crystal & symmetry & case & functional & remark & result & experiment \\
\hline
KNbO3 & Pm, monoclinic & neutral Nb vacancy (V_Nb), calculated in a cell of 30 atoms & HSEsol & - & theoretical widest gap in the density of states around EF 1.561 eV; theoretical energy gap between occupied and unoccupied states 1.172 eV; total spin moment ms of the cell 3 Bohr magnetons; largest local spin magnetic moment μ_spin 0.624 Bohr magnetons & - \\
MgZn5Te6 & P1 & neutral Te vacancy (site 6 of 6), 24-atom cell & GGA-PBE & - & theoretical widest gap in the density of states around EF 0.964 eV; theoretical energy gap between occupied and unoccupied states 0.964 eV & - \\
SnSi3C4 & P-43m, cubic & neutral Sn vacancy (V_Sn), calculated in a cell of 64 atoms & GGA-PBEsol & doubtful & theoretical widest gap in the density of states around EF 0.610 eV & - \\
6H-SiC & P63mc & Sb substituting for Si (site 1 of 3), 5.56% Sb & GGA-PBEsol & doubtful & theoretical widest gap in the density of states around EF 1.776 eV & undoped SiC (6H, P63mc): band gap = 2.86 eV (300 K) \\
antiperovskite Sr3PbO & - & - & PBE0 & - & theoretical widest gap in the density of states around EF 0.851 eV; theoretical energy gap between occupied and unoccupied states 0.851 eV & - \\
LaYAl2O6 & R32, rhombohedral & Pb-on-Al substitution (Pb_Al), 1 out of 8 & PBE0 & - & theoretical widest gap in the density of states around EF 2.519 eV; theoretical energy gap between occupied and unoccupied states 1.992 eV; total spin moment ms of the cell 1 Bohr magnetons; largest local spin magnetic moment μ_spin 0.161 Bohr magnetons & - \\
Al4AsSb3 & I-42m & Pb substituting for Al, 6.25% Pb & optB88-vdW & - & theoretical widest gap in the density of states around EF 0.254 eV; theoretical energy gap between occupied and unoccupied states 0.000 eV & - \\
GeBi4Te7 & P-3m1, trigonal & neutral Te-on-Bi antisite defect (Te_Bi) (site 1 of 2), calculated in a cell of 36 atoms & rVV10 & - & theoretical widest gap in the density of states around EF 0.349 eV; theoretical energy gap between occupied and unoccupied states 0.000 eV & undoped GeBi4Te7 (layered, alternating Bi2Te3 quintuple and GeBi2Te4 septuple layers, PbBi4Te7 type, P-3m1): band gap = 0.17 eV (single crystal, 23 K, ARPES) \\
B-Nb2O5 & - & neutral O vacancy (V_O) (next to 3 Nb), calculated in a cell of 28 atoms & HSE06@PBE & - & theoretical widest gap in the density of states around EF 3.301 eV; theoretical energy gap between occupied and unoccupied states 0.813 eV & undoped Nb2O5 (U3O8 type): band gap = 3.3 eV \\
YSc2InN4 & I-4m2, tetragonal & neutral N vacancy (V_N) (next to 1 In, 3 Sc and 2 Y), calculated in a cell of 32 atoms & GGA-PBE & - & theoretical widest gap in the density of states around EF 0.440 eV; theoretical energy gap between occupied and unoccupied states 0.000 eV & - \\
MgBe4SSe4 & Imm2 & - & HSE06 hybrid DFT & - & theoretical widest gap in the density of states around EF 3.404 eV; theoretical energy gap between occupied and unoccupied states 3.404 eV & - \\
In2GaAl3N6 & Cm, monoclinic & neutral F interstitial (F_i), calculated in a cell of 36 atoms & mBJ & - & theoretical widest gap in the density of states around EF 2.547 eV; theoretical energy gap between occupied and unoccupied states 0.000 eV & - \\
GaAlO3 & R-3, rhombohedral & Zn-on-Al substitution (Zn_Al), doped with 25% zinc & GGA-PBEsol & - & theoretical widest gap in the density of states around EF 3.047 eV; theoretical energy gap between occupied and unoccupied states 0.000 eV & GaAlO3 (alloy, R-3c): band gap = 6.45 eV (film, XPS energy-loss onset) \\
In2GaN3 & P3m1 & neutral H interstitial, 36-atom cell & rSCAN & - & theoretical widest gap in the density of states around EF 0.237 eV; theoretical energy gap between occupied and unoccupied states 0.000 eV & - \\
Sn3S5Se & P3m1, trigonal & Cl-on-S substitution (Cl_S) (site 1 of 5), 1 out of 20 & LAK & - & theoretical widest gap in the density of states around EF 1.098 eV; theoretical energy gap between occupied and unoccupied states 0.000 eV & - \\
LuAl3N4 & P3m1, trigonal & - & HSE06 hybrid DFT & - & theoretical widest gap in the density of states around EF 3.975 eV; theoretical energy gap between occupied and unoccupied states 3.975 eV & - \\